Calculated properties

Calculations on tetragonal Hf2TaSiO8 [P-4m2] (at 1.5 GPa) with MACE-MPA-0 (machine-learned potential) yield a volume of 10.6 Å^3/atom.
With DFT (LDA), we obtain for Pb2SnS3 [Immm] a volume of 24.6 Å^3/atom.
When unstrained CsCl (Pm-3m) is measured, the volume is 35.04 Å³/atom (diffraction). With DFT-PBEsol, we obtain for alpha-CsCl [Pm-3m] (+0.75% biaxial strain in the (111) plane) a volume of 34.1 Å^3/atom.
Calculations on MnFe2Ni9 [P-3m1] with DFT-PBE yield a volume of 11.2 Å^3/atom.